Relaxed structures from a DFT study of vanadium (V, which isn't a vacancy) on Al's site in MgAl2O4 (Fd-3m)

They can include metastable forms and reference structures, such as a clean host or a free molecule. Learned potentials proposed many of the starting structures, and made any amorphous part.

A periodic cell (Al51Mg26O104V, charge -1, atomic moments summing to 2.7 μB), relaxed in r2SCAN:
182
Lattice="12.1271 4.0424 0 4.0424 0 12.1271 0 -12.1271 4.0424" pbc="T T T"
Mg 9.082 1.013 1.016
O 1.912 -2.121 1.919
O 9.989 -2.131 1.913
O 4.156 0.071 1.87
O 12.234 0.125 1.924
Al 2.022 -4.033 2.028
Al 8.082 -2.021 2.022
Al 6.057 0 2.017
Al 12.123 2.027 2.031
O 3.936 -4.147 2.136
O 6.176 -1.913 2.133
O 7.971 -0.112 2.134
O 10.205 2.126 2.133
Mg 7.078 -5.048 3.04
Mg 3.032 -0.992 3.036
Mg 11.108 -1.003 3.024
O 6.177 -8.197 3.938
O 12.002 -5.959 3.912
O 3.934 -5.949 3.936
O 10.202 -4.153 3.912
O 2.132 -4.149 3.933
O 7.973 -1.912 3.934
O 6.17 -0.11 3.934
O 11.998 2.12 3.94
Al 8.083 -8.087 4.046
Al 2.016 -6.067 4.038
Al 10.101 -6.065 4.035
Al 4.042 -4.041 4.047
Al 12.109 -4.036 4.018
Al 6.061 -2.018 4.043
Al 8.077 0 4.046
Al 10.091 2.016 4.043
O 4.156 -10.257 4.114
O 1.871 -7.971 4.111
O 12.228 -2.117 4.139
O 9.995 -7.979 4.151
O 8.195 -6.176 4.15
O 5.954 -3.927 4.153
O 4.15 -2.127 4.152
O 1.867 0.072 4.159
O 9.987 0.107 4.152
O 8.186 1.906 4.156
Mg 0.972 -11.152 5.017
Mg 9.106 -3.026 5.045
Mg 5.046 -7.08 5.066
Mg 5.046 1.024 5.05
Mg 13.137 1.012 5.051
O 5.948 -10.223 5.948
O 1.906 -6.179 5.943
O 10 -6.175 5.946
O 12.198 -3.929 5.909
Al 4.005 -10.134 6.035
O 3.859 -8.269 5.994
Al 1.992 -8.122 6.033
O 8.192 -7.976 5.952
O 4.153 -3.93 5.954
O 5.953 -2.127 5.951
O 8.193 0.108 5.956
O 9.994 1.904 5.956
O 2.079 -10.048 6.122
Al 10.096 -8.087 6.067
Al 8.088 -6.059 6.066
Al 6.07 -4.041 6.068
Al 4.042 -2.021 6.064
Al 12.129 -2.025 6.055
Al 10.106 0 6.064
Al 14.141 4.041 6.06
O 11.998 -8.204 6.176
O 6.181 -5.947 6.178
O 7.986 -4.144 6.156
O 2.131 -1.916 6.176
O 10.218 -1.904 6.171
O 3.931 -0.113 6.174
O 12.019 -0.107 6.17
Mg 7.06 -9.089 7.083
Mg 3.038 -5.066 7.077
Mg 11.131 -5.056 7.07
Mg 7.075 -1.012 7.076
O 3.858 -10.177 7.902
O 1.952 -8.269 7.9
Al 1.992 -10.135 8.049
O 10.194 -8.206 7.981
O 8.014 -5.915 7.968
O 6.217 -4.115 7.968
O 3.934 -1.915 7.975
O 12.026 -1.906 7.971
O 10.224 -0.106 7.975
V 4.042 -8.085 8.085
Al 12.102 -8.1 8.096
Al 6.093 -6.035 8.121
Al 8.109 -4.027 8.073
Al 10.121 -2.016 8.083
Al 4.042 -0.002 8.08
Al 12.135 0 8.081
Al 14.151 2.018 8.084
O 12.197 -6.213 8.202
O 10.018 -3.922 8.189
O 8.213 -2.12 8.187
O 5.952 0.107 8.194
O 14.042 0.111 8.194
O 12.239 1.912 8.194
O 6.133 -7.901 8.27
O 4.226 -5.992 8.268
Mg 9.08 -7.072 9.1
Mg 5.052 -3.051 9.091
Mg 13.152 -3.038 9.087
Mg 9.103 1.003 9.103
O 12.225 -7.983 10.013
O 14.03 -6.181 9.993
O 6.005 -6.122 10.048
O 8.213 -3.923 9.993
O 10.007 -2.127 9.994
O 4.148 0.104 9.992
O 12.241 0.112 9.993
O 14.035 1.914 9.995
Al 8.082 -10.102 10.116
Al 6.092 -8.047 10.137
Al 12.123 -6.069 10.103
Al 4.079 -6.035 10.135
Al 10.115 -4.041 10.102
Al 8.089 -2.026 10.096
Al 6.062 -0.009 10.1
Al 14.155 0.001 10.11
Al 12.129 2.021 10.105
O 6.178 -9.99 10.227
O 4.225 -7.901 10.176
O 10.211 -5.952 10.223
O 12.019 -4.151 10.217
O 6.173 -1.922 10.208
O 14.264 -1.904 10.222
O 7.977 -0.125 10.203
O 10.223 2.131 10.215
O 8.013 -8.198 10.261
O 3.929 -4.114 10.257
Mg 3.037 -9.089 11.104
Mg 11.105 -9.102 11.124
Mg 11.13 -1.013 11.111
Mg 15.156 3.027 11.113
Mg 7.112 -5.017 11.153
O 7.983 -10.01 12.031
O 14.258 -8.2 12.016
O 12.016 -5.952 12.019
O 10.216 -4.148 12.019
O 7.978 -1.926 12.004
O 6.17 -0.125 12.003
O 14.242 -0.1 12.026
O 12.017 2.13 12.015
Al 6.068 -10.103 12.132
O 6.213 -8.199 12.059
Al 10.11 -6.062 12.135
O 3.928 -5.913 12.056
Al 4.035 -4.024 12.145
Al 12.128 -4.041 12.123
Al 6.064 -2.021 12.127
Al 14.152 -2.015 12.127
Al 8.092 -0.018 12.109
Al 10.101 2.015 12.127
O 4.151 -10.221 12.234
Al 8.102 -8.091 12.152
O 14.034 -3.931 12.232
O 12.237 -2.131 12.239
O 10.011 0.1 12.228
O 10.009 -7.975 12.257
O 8.209 -6.168 12.258
O 5.957 -3.918 12.252
O 4.149 -2.117 12.25
Mg 5.055 -7.071 13.127
Mg 13.134 -7.08 13.13
Mg 9.098 -3.027 13.142
O 5.95 -10.225 14.043
O 12.232 -3.933 14.034
Al 4.037 -10.108 14.138
O 8.206 -7.976 14.06
O 10.005 -6.17 14.05
Al 14.142 -4.045 14.135
O 3.92 -8.194 14.237
Al 10.112 -8.083 14.162
Al 8.089 -6.062 14.16
O 14.249 -5.958 14.247
O 12.022 -8.195 14.262
O 6.176 -5.945 14.254
Mg 7.071 -9.099 15.17

A periodic cell (Al51Mg26O104V, charge +1, atomic moments summing to 1 μB), relaxed in r2SCAN with forces of up to 0.16 eV/Å left:
182
Lattice="12.1271 4.0424 0 4.0424 0 12.1271 0 -12.1271 4.0424" pbc="T T T"
Mg 9.099 1.008 1.008
O 1.91 -2.133 1.911
O 9.997 -2.129 1.913
O 4.148 0.099 1.904
O 12.236 0.11 1.915
Al 2.022 -4.041 2.023
Al 8.086 -2.02 2.021
Al 6.067 -0.008 2.019
Al 12.125 2.021 2.022
O 3.934 -4.151 2.131
O 6.174 -1.912 2.129
O 7.975 -0.107 2.131
O 10.213 2.132 2.132
Mg 7.077 -5.05 3.027
Mg 3.034 -1.024 3.03
Mg 11.115 -1.01 3.036
O 6.172 -8.199 3.933
O 3.931 -5.953 3.932
O 12.014 -5.953 3.933
O 2.131 -4.153 3.937
O 10.211 -4.153 3.933
O 7.974 -1.912 3.932
O 6.173 -0.112 3.929
O 12.014 2.13 3.932
Al 8.085 -8.087 4.041
Al 2.022 -6.059 4.035
Al 10.1 -6.065 4.042
Al 4.044 -4.041 4.041
Al 12.115 -4.043 4.032
Al 6.065 -2.024 4.041
Al 8.086 -0.004 4.043
Al 10.105 2.019 4.043
O 4.148 -10.221 4.146
O 1.908 -7.979 4.14
O 1.907 0.096 4.148
O 9.994 -7.974 4.154
O 8.187 -6.174 4.154
O 5.956 -3.937 4.154
O 4.155 -2.133 4.154
O 12.24 -2.134 4.154
O 9.995 0.11 4.154
O 8.193 1.911 4.156
Mg 1.004 -11.122 5.047
Mg 5.071 -7.055 5.032
Mg 9.092 -3.031 5.053
Mg 5.07 0.988 5.07
Mg 13.135 1.013 5.051
O 5.938 -10.215 5.955
Al 4.038 -10.143 6.032
Al 1.992 -8.092 6.018
O 8.19 -7.974 5.955
O 1.919 -6.193 5.957
O 9.992 -6.174 5.955
O 4.156 -3.931 5.954
O 12.236 -3.937 5.952
O 5.955 -2.13 5.954
O 8.191 0.112 5.955
O 9.996 1.912 5.956
O 3.928 -8.205 6.145
Al 10.105 -8.086 6.063
Al 8.087 -6.064 6.061
Al 6.065 -4.034 6.061
Al 4.043 -2.021 6.064
Al 12.122 -2.018 6.063
Al 10.106 0 6.064
Al 8.09 2.018 6.064
Al 14.147 4.034 6.067
O 2.13 -9.99 6.178
O 12.016 -8.194 6.176
O 6.167 -5.957 6.192
O 7.974 -4.155 6.176
O 2.13 -1.913 6.173
O 10.217 -1.913 6.171
O 3.929 -0.111 6.174
O 12.022 -0.112 6.172
Mg 7.093 -9.119 7.054
Mg 11.109 -5.054 7.072
Mg 3.015 -5.03 7.057
Mg 7.077 -1.012 7.076
O 3.924 -10.038 7.96
O 2.134 -8.191 7.977
O 10.214 -8.195 7.975
O 7.975 -5.953 7.98
O 6.178 -4.139 7.98
O 3.93 -1.909 7.974
O 12.02 -1.912 7.971
O 10.217 -0.11 7.973
Al 1.996 -10.152 8.078
V 4.043 -8.085 8.085
Al 12.117 -8.095 8.085
Al 6.089 -6.018 8.091
Al 8.095 -4.032 8.085
Al 10.107 -2.019 8.083
Al 4.041 -0.001 8.087
Al 12.126 0.004 8.084
Al 14.147 2.025 8.086
O 5.951 -7.979 8.193
O 12.237 -6.174 8.189
O 4.16 -6.132 8.209
O 9.998 -3.932 8.195
O 8.198 -2.13 8.195
O 5.953 0.111 8.19
O 14.039 0.112 8.198
O 12.238 1.912 8.195
Mg 9.103 -7.073 9.097
Mg 5.051 -3.018 9.097
Mg 13.119 -3.008 9.116
Mg 9.097 1.01 9.091
O 4.157 -7.965 10.024
O 12.238 -7.972 9.993
O 5.955 -6.179 9.992
O 14.044 -6.17 9.978
O 8.196 -3.932 9.994
O 9.999 -2.132 9.994
O 4.151 0.109 9.996
O 12.238 0.107 9.996
O 14.038 1.913 9.998
Al 12.124 -6.063 10.108
Al 4.047 -6.026 10.137
Al 10.107 -4.042 10.107
Al 8.087 -2.02 10.105
Al 6.063 -0.001 10.104
Al 14.146 0.009 10.107
Al 12.126 2.02 10.106
O 6.167 -9.977 10.212
O 7.976 -8.19 10.218
Al 6.093 -8.078 10.151
O 10.22 -5.953 10.214
O 12.022 -4.154 10.214
O 3.938 -4.141 10.222
O 6.175 -1.909 10.216
O 14.274 -1.912 10.215
O 7.976 -0.11 10.212
O 10.215 2.129 10.214
Mg 3.015 -9.114 11.138
Mg 11.12 -9.096 11.116
Mg 7.08 -5.047 11.122
Mg 11.114 -1.008 11.118
Mg 15.157 3.033 11.118
O 7.972 -9.993 12.015
O 6.177 -8.191 12.029
O 14.255 -8.19 12.015
O 12.024 -5.952 12.015
O 3.937 -5.948 12.023
O 10.218 -4.152 12.016
O 7.976 -1.915 12.015
O 6.174 -0.11 12.016
O 14.261 -0.111 12.016
O 12.016 2.129 12.02
Al 6.063 -10.111 12.134
Al 8.097 -8.084 12.137
Al 10.111 -6.062 12.127
Al 4.042 -4.031 12.138
Al 12.127 -4.04 12.128
Al 6.064 -2.021 12.127
Al 14.146 -2.018 12.135
Al 8.085 -0.011 12.116
Al 10.109 2.018 12.119
O 4.154 -10.216 12.238
O 10 -7.974 12.236
O 8.197 -6.173 12.237
O 5.953 -3.932 12.239
O 14.04 -3.928 12.236
O 4.152 -2.127 12.239
O 12.239 -2.128 12.234
O 9.994 0.111 12.238
Mg 5.051 -7.072 13.148
Mg 13.134 -7.077 13.142
Mg 9.098 -3.033 13.136
O 5.953 -10.217 14.038
O 8.197 -7.973 14.039
O 9.998 -6.174 14.038
O 12.238 -3.93 14.036
Al 4.04 -10.109 14.15
Al 10.109 -8.086 14.147
Al 8.087 -6.06 14.147
Al 14.145 -4.041 14.149
O 3.93 -8.196 14.258
O 12.016 -8.197 14.261
O 6.174 -5.952 14.258
O 14.256 -5.953 14.258
Mg 7.077 -9.098 15.148

A periodic cell (Al23Mg12O48V, charge +2), relaxed in HSE06:
84
Lattice="-8.0847 -4.0424 4.0424 -4.0424 4.0424 8.0847 -4.0424 8.0847 -4.0424" pbc="T T T"
Al -4.049 6.108 -1.979
O -5.928 6.168 -1.917
O -10.001 3.932 -0.095
O -4.142 6.164 -0.11
O -5.943 7.967 -0.114
Al -2.019 2.02 0.009
Al -8.079 4.042 -0.005
Al -6.061 6.063 -0.001
O -3.924 1.912 0.11
O -6.18 4.16 0.114
O -7.981 5.964 0.11
Mg -7.052 1.002 1.012
Mg -11.11 5.085 1.014
Mg -7.038 9.13 0.969
O -3.922 0.108 1.906
O -10.25 1.872 1.875
O -2.129 1.911 1.911
O -7.988 4.153 1.918
O -6.195 5.96 1.916
Al -2.023 0.012 2.014
Al -4.04 2.022 2.021
Al -6.057 4.03 2.028
Al -8.073 6.02 1.979
O -8.198 -0.1 2.122
Al -10.061 -0.015 2.064
O -5.952 2.131 2.13
O -12.22 3.933 2.124
O -4.158 3.935 2.135
O -9.957 6.214 2.168
O -8.159 8.007 2.18
Mg -5.052 -1.002 3.01
Mg -9.097 2.999 3.027
Mg -5.01 7.041 2.998
O -8.194 -1.897 3.93
O -10.003 -0.1 3.927
O -4.157 2.13 3.932
O -5.956 3.929 3.933
Al -8.083 0 4.042
Al -6.061 2.022 4.032
Al -12.13 4.042 4.046
Al -4.04 4.042 4.042
O -8.163 6.222 3.961
O -9.945 8.008 3.966
V -8.085 8.084 4.042
O -10.207 4.153 4.137
O -12.015 5.964 4.144
Al -10.147 6.019 4.051
O -6.22 8.165 4.12
O -8.001 9.948 4.125
O -6.162 0.1 4.157
O -7.971 1.898 4.154
Mg -11.113 1.002 5.073
Mg -7.04 5.021 5.085
Mg -11.156 9.13 5.087
O -12.01 4.16 5.944
O -10.208 5.96 5.93
O -8.005 8.163 5.904
Al -6.105 0.016 6.019
O -7.968 0.1 5.963
O -6.166 1.891 5.959
O -3.932 4.156 5.958
Al -8.092 2.022 6.063
Al -10.097 4.03 6.068
Al -12.125 6.064 6.063
O -9.994 2.131 6.173
O -8.191 3.928 6.168
O -14.041 6.167 6.196
O -5.956 6.195 6.168
O -12.24 7.967 6.182
Mg -5.082 3.063 7.043
Mg -9.115 -1.003 7.072
Mg -9.127 7.04 7.115
O -8.193 2.13 7.968
O -9.99 3.935 7.966
O -12.235 6.163 7.982
Al -10.104 2.021 8.085
Al -8.083 4.042 8.085
Al -14.104 6.106 8.076
O -10.218 0.108 8.203
O -12.015 1.912 8.201
O -6.167 4.156 8.193
O -10.213 1.911 9.996
Al -10.111 0.011 10.102
Al -12.115 2.02 10.105

A periodic cell (Al23Mg12O48V, charge +1, net moment 1 μB), relaxed in HSE06 with forces of up to 0.22 eV/Å left:
84
Lattice="-8.0847 -4.0424 4.0424 -4.0424 4.0424 8.0847 -4.0424 8.0847 -4.0424" pbc="T T T"
Al -4.035 6.101 -1.993
O -5.935 6.172 -1.915
O -9.99 3.941 -0.108
O -4.15 6.173 -0.105
O -5.95 7.97 -0.11
Al -2.021 2.019 0.006
Al -8.077 4.043 -0.006
Al -6.062 6.063 0
O -3.927 1.911 0.109
O -6.173 4.157 0.109
O -7.973 5.954 0.105
Mg -7.063 1.009 1.011
Mg -11.12 5.063 1.006
Mg -7.057 9.113 0.99
O -3.927 0.109 1.909
O -10.218 1.901 1.904
O -2.131 1.912 1.912
O -7.975 4.145 1.907
O -6.187 5.955 1.914
Al -2.023 0.008 2.019
Al -4.04 2.021 2.021
Al -6.058 4.035 2.022
Al -8.088 6.027 1.993
O -8.193 -0.106 2.129
Al -10.071 0.006 2.06
O -5.95 2.131 2.13
O -12.232 3.94 2.135
O -4.154 3.934 2.133
O -9.99 6.184 2.138
O -8.193 7.972 2.13
Mg -5.051 -1.009 3.021
Mg -9.088 3.021 3.036
Mg -5.031 7.056 3.014
O -8.198 -1.905 3.926
O -9.994 -0.106 3.937
O -4.154 2.131 3.932
O -5.952 3.931 3.933
O -8.2 6.152 3.922
O -9.979 7.978 3.935
Al -8.083 0 4.042
Al -6.06 2.024 4.036
Al -12.131 4.042 4.048
Al -4.04 4.043 4.041
Al -10.13 6.023 4.037
V -8.083 8.085 4.042
O -6.171 0.106 4.148
O -6.186 8.192 4.15
O -7.967 1.905 4.158
O -10.217 4.144 4.15
O -12.017 5.956 4.152
O -7.965 10.018 4.162
Mg -11.115 1.009 5.063
Mg -7.057 5.034 5.068
Mg -11.134 9.114 5.07
O -10.209 5.956 5.937
Al -6.094 -0.006 6.024
O -7.973 0.106 5.955
O -6.167 1.892 5.957
O -12.015 4.158 5.953
O -3.931 4.154 5.953
O -7.972 8.197 5.954
Al -8.088 2.023 6.066
Al -10.101 4.034 6.068
Al -12.125 6.064 6.063
O -9.994 2.13 6.176
O -8.191 3.931 6.173
O -14.041 6.172 6.19
O -5.956 6.193 6.169
O -12.235 7.969 6.174
Mg -9.103 -1.008 7.074
Mg -5.066 3.05 7.058
Mg -9.108 7.056 7.095
O -8.191 2.13 7.972
O -9.992 3.934 7.972
O -12.233 6.172 7.975
Al -10.104 2.021 8.084
Al -8.083 4.042 8.086
Al -14.121 6.104 8.09
O -10.216 0.109 8.197
O -12.016 1.912 8.197
O -6.17 4.154 8.194
O -10.213 1.912 9.993
Al -10.106 0.008 10.101
Al -12.12 2.02 10.104

A periodic cell (Al23Mg12O48V, net moment 2 μB), relaxed in HSE06:
84
Lattice="-8.0847 -4.0424 4.0424 -4.0424 4.0424 8.0847 -4.0424 8.0847 -4.0424" pbc="T T T"
Al -4.024 6.088 -2.003
O -5.943 6.175 -1.913
O -9.977 3.944 -0.117
O -4.155 6.186 -0.096
O -5.959 7.972 -0.108
Al -2.02 2.022 0
Al -8.071 4.042 -0.012
Al -6.061 6.064 0
O -3.929 1.91 0.112
O -6.164 4.155 0.108
O -7.968 5.941 0.096
Mg -7.074 1.012 1.01
Mg -11.129 5.034 0.996
Mg -7.068 9.103 1.003
O -3.931 0.109 1.911
O -10.194 1.93 1.93
O -2.132 1.911 1.911
O -7.966 4.141 1.893
O -6.18 5.952 1.912
Al -10.082 0.022 2.044
Al -2.021 0.001 2.023
Al -4.04 2.021 2.021
Al -6.059 4.041 2.019
Al -8.098 6.039 2.002
O -8.184 -0.109 2.141
O -5.949 2.131 2.13
O -12.241 3.944 2.149
O -4.149 3.934 2.13
O -10.014 6.156 2.113
O -8.217 7.947 2.056
Mg -5.05 -1.012 3.033
Mg -9.079 3.051 3.046
Mg -5.044 7.066 3.027
O -8.198 -1.916 3.927
O -9.983 -0.108 3.942
O -4.151 2.133 3.93
O -5.948 3.93 3.932
O -8.224 6.083 3.9
O -10.064 7.949 3.909
Al -8.082 0 4.042
Al -6.06 2.02 4.041
Al -4.039 4.042 4.04
Al -10.123 6.038 4.026
V -8.082 8.085 4.043
O -6.182 0.108 4.142
Al -12.137 4.043 4.054
O -7.967 1.916 4.158
O -10.231 4.141 4.159
O -12.028 5.942 4.157
O -6.101 8.22 4.175
O -7.941 10.087 4.184
Mg -11.115 1.012 5.051
Mg -7.068 5.042 5.057
Mg -11.121 9.103 5.058
O -7.981 0.109 5.944
O -3.931 4.155 5.95
O -10.211 5.952 5.945
Al -6.083 -0.022 6.04
O -6.168 1.899 5.956
O -12.016 4.156 5.961
O -7.948 8.223 6.028
Al -8.083 2.02 6.065
Al -10.105 4.041 6.066
Al -12.125 6.064 6.063
O -9.994 2.131 6.176
O -8.192 3.93 6.177
O -14.039 6.175 6.182
O -5.955 6.186 6.17
O -12.234 7.971 6.165
Mg -9.092 -1.012 7.074
Mg -5.055 3.043 7.07
Mg -9.097 7.066 7.081
O -8.194 2.132 7.974
O -9.994 3.934 7.976
O -12.222 6.185 7.97
Al -10.104 2.021 8.084
Al -8.085 4.042 8.086
Al -14.128 6.089 8.101
O -10.214 0.109 8.194
O -12.013 1.91 8.195
O -6.175 4.155 8.195
O -10.214 1.912 9.992
Al -10.102 0.001 10.103
Al -12.125 2.022 10.104

A periodic cell (Al23Mg12O48V, charge -1, net moment 3 μB), relaxed in HSE06:
84
Lattice="-8.0847 -4.0424 4.0424 -4.0424 4.0424 8.0847 -4.0424 8.0847 -4.0424" pbc="T T T"
Al -4.009 6.085 -1.998
Al -6.063 8.081 -2.013
O -5.945 6.176 -1.913
O -9.956 3.953 -0.129
O -4.164 6.202 -0.077
O -5.975 7.972 -0.104
Al -2.018 2.022 -0.002
Al -8.059 4.042 -0.024
Al -6.061 6.064 0
O -3.93 1.908 0.112
O -6.148 4.155 0.104
O -7.959 5.925 0.077
Mg -7.088 1.014 1.011
Mg -11.141 4.997 0.984
Mg -7.084 9.091 1.023
O -3.935 0.109 1.914
O -2.134 1.911 1.913
O -7.954 4.132 1.873
O -6.178 5.951 1.912
Al -10.086 0.038 2.039
O -10.167 1.962 1.958
Al -4.04 2.021 2.021
Al -6.06 4.046 2.013
Al -8.114 6.042 1.998
O -8.259 7.907 1.966
Al -10.122 8.047 2.003
O -5.947 2.132 2.129
O -4.145 3.934 2.128
O -10.041 6.122 2.084
O -8.17 -0.115 2.158
O -12.253 3.953 2.169
Mg -5.051 -1.014 3.047
Mg -5.064 7.078 3.044
Mg -9.067 3.088 3.058
O -8.198 -1.931 3.927
O -4.15 2.135 3.93
O -5.945 3.932 3.931
O -8.259 6.003 3.866
O -10.159 7.907 3.865
O -9.967 -0.115 3.955
Al -8.083 0 4.042
Al -6.063 2.02 4.044
Al -4.038 4.042 4.04
Al -10.127 6.042 4.01
V -8.083 8.085 4.042
O -6.198 0.115 4.129
Al -12.149 4.042 4.066
O -7.968 1.931 4.157
O -10.252 4.132 4.171
O -12.048 5.925 4.166
O -6.007 8.263 4.219
O -7.906 10.166 4.219
Mg -11.114 1.014 5.037
Mg -7.079 5.058 5.046
Mg -11.102 9.091 5.04
O -7.995 0.115 5.927
O -3.929 4.152 5.947
O -10.212 5.951 5.947
O -6.171 1.906 5.954
O -12.021 4.155 5.977
Al -8.08 2.02 6.062
Al -10.112 4.046 6.065
Al -12.125 6.064 6.063
Al -14.138 8.081 6.062
O -7.906 8.263 6.118
O -9.996 2.132 6.178
O -8.194 3.932 6.179
O -14.038 6.176 6.18
O -5.952 6.179 6.172
O -12.229 7.972 6.15
Mg -9.077 -1.014 7.074
Mg -5.044 3.027 7.08
Mg -9.081 7.078 7.061
O -8.195 2.135 7.975
O -9.997 3.934 7.98
O -12.202 6.202 7.961
Al -10.104 2.021 8.084
Al -8.085 4.042 8.087
Al -14.123 6.085 8.116
O -10.211 0.109 8.189
O -12.013 1.907 8.195
O -6.177 4.152 8.196
O -10.212 1.911 9.991
Al -12.127 2.022 10.107

A periodic cell (Al23Mg12O48V, charge -2), relaxed in HSE06 with forces of up to 0.14 eV/Å left:
84
Lattice="-8.0847 -4.0424 4.0424 -4.0424 4.0424 8.0847 -4.0424 8.0847 -4.0424" pbc="T T T"
Al -3.992 6.122 -1.965
Al -6.075 8.09 -1.995
O -5.952 6.207 -1.886
O -9.902 3.99 -0.153
O -6.003 7.991 -0.068
Al -2.028 2.008 -0.018
Al -8.028 4.057 -0.048
Al -6.068 6.081 0.012
O -4.175 6.223 -0.047
O -3.938 1.907 0.099
O -6.123 4.159 0.097
O -7.944 5.918 0.058
Mg -11.183 4.925 0.945
Mg -7.095 1.014 1.008
Mg -7.128 9.095 1.107
O -3.947 0.113 1.909
O -2.148 1.913 1.908
O -7.939 4.125 1.856
O -6.179 5.948 1.916
O -8.331 7.838 1.878
Al -10.101 0.061 2.025
O -10.124 1.978 2.001
Al -4.047 2.02 2.02
Al -6.056 4.053 2.004
Al -8.144 6.027 1.984
O -10.085 6.061 2.043
O -8.18 -0.128 2.141
O -5.95 2.134 2.119
O -4.145 3.93 2.131
O -12.281 3.991 2.226
Mg -5.052 -1.021 3.055
Mg -9.057 3.131 3.069
Mg -5.109 7.1 3.064
O -8.299 6.005 3.83
O -10.254 7.837 3.796
O -8.217 -1.946 3.911
O -9.985 -0.127 3.947
O -4.161 2.129 3.934
O -5.96 3.942 3.922
Al -8.109 -0.005 4.019
Al -6.081 2.024 4.03
Al -4.051 4.035 4.048
Al -10.145 6.027 3.984
V -8.156 8.228 3.975
O -6.235 0.113 4.095
O -7.99 1.931 4.137
Al -12.177 4.057 4.1
O -10.272 4.125 4.187
O -12.071 5.918 4.184
O -6.008 8.321 4.227
O -7.81 10.352 4.319
Mg -11.119 1.014 5.032
Mg -7.107 5.09 5.021
Mg -11.023 9.094 5
O -8.033 0.113 5.892
O -6.225 1.914 5.902
O -10.212 5.947 5.95
Al -6.116 -0.071 6.013
Al -8.097 2.023 6.046
O -3.94 4.137 5.952
O -12.031 4.159 6.004
Al -10.124 4.053 6.071
Al -12.115 6.08 6.06
O -12.195 7.99 6.125
Al -14.123 8.09 6.052
O -7.898 8.324 6.121
O -10.009 2.134 6.178
O -8.206 3.942 6.167
O -14.014 6.208 6.176
O -5.969 6.18 6.159
Mg -9.063 7.101 7.016
Mg -9.073 -1.021 7.076
Mg -5.037 2.914 7.091
O -8.194 2.129 7.966
O -9.997 3.929 7.982
O -12.176 6.222 7.952
Al -10.108 2.02 8.081
Al -8.079 4.035 8.076
Al -14.094 6.12 8.135
O -10.219 0.112 8.181
O -12.029 1.906 8.19
O -6.176 4.138 8.188
O -10.219 1.913 9.98
Al -12.145 2.008 10.1

A periodic cell (Al23Mg12O48V, charge -2, net moment 2 μB), relaxed in HSE06:
84
Lattice="-8.0847 -4.0424 4.0424 -4.0424 4.0424 8.0847 -4.0424 8.0847 -4.0424" pbc="T T T"
Al -4.007 6.09 -1.996
Al -6.063 8.081 -2.012
O -5.945 6.177 -1.907
O -9.952 3.956 -0.13
O -4.164 6.202 -0.076
O -5.975 7.975 -0.102
Al -2.018 2.024 -0.003
Al -8.056 4.042 -0.027
Al -6.061 6.065 0
O -3.929 1.907 0.113
O -6.148 4.154 0.101
O -7.958 5.923 0.075
Mg -7.084 1.015 1.01
Mg -11.144 4.995 0.98
Mg -7.087 9.094 1.031
O -3.933 0.11 1.912
O -2.135 1.909 1.912
O -7.953 4.129 1.869
O -6.179 5.948 1.907
Al -10.083 0.042 2.041
O -10.164 1.969 1.962
Al -4.041 2.021 2.021
Al -6.059 4.045 2.012
Al -8.117 6.039 1.995
O -8.265 7.9 1.962
Al -10.125 8.042 2
O -5.947 2.133 2.13
O -4.146 3.932 2.13
O -10.044 6.115 2.081
O -8.169 -0.112 2.159
O -12.254 3.957 2.173
Mg -5.05 -1.015 3.044
Mg -5.072 7.076 3.045
Mg -9.063 3.091 3.061
O -8.197 -1.927 3.927
O -4.152 2.136 3.929
O -5.947 3.931 3.928
O -8.265 5.993 3.86
O -10.163 7.899 3.86
O -9.966 -0.112 3.956
Al -8.082 0 4.043
Al -6.063 2.018 4.045
Al -4.04 4.044 4.042
Al -10.13 6.038 4.008
V -8.082 8.085 4.043
O -6.199 0.112 4.128
Al -12.152 4.042 4.068
O -7.968 1.928 4.157
O -10.256 4.128 4.172
O -12.05 5.924 4.167
O -6.001 8.27 4.224
O -7.901 10.176 4.223
Mg -11.114 1.015 5.041
Mg -7.075 5.064 5.049
Mg -11.094 9.093 5.038
O -7.997 0.112 5.926
O -3.926 4.153 5.949
O -10.218 5.948 5.946
O -6.174 1.902 5.95
O -12.023 4.153 5.976
Al -8.08 2.019 6.062
Al -10.113 4.045 6.066
Al -12.125 6.063 6.064
O -12.227 7.974 6.15
Al -14.137 8.082 6.061
O -7.9 8.271 6.124
O -9.994 2.133 6.179
O -8.197 3.932 6.178
O -14.033 6.179 6.18
O -5.948 6.183 6.177
Mg -9.081 -1.016 7.074
Mg -5.048 3.021 7.078
Mg -9.079 7.076 7.053
O -8.196 2.134 7.973
O -9.995 3.933 7.979
O -12.201 6.203 7.96
Al -10.104 2.021 8.085
Al -8.083 4.042 8.085
Al -14.121 6.089 8.119
O -10.213 0.109 8.19
O -12.012 1.909 8.195
O -6.177 4.154 8.199
O -10.213 1.91 9.991
Al -12.127 2.023 10.106
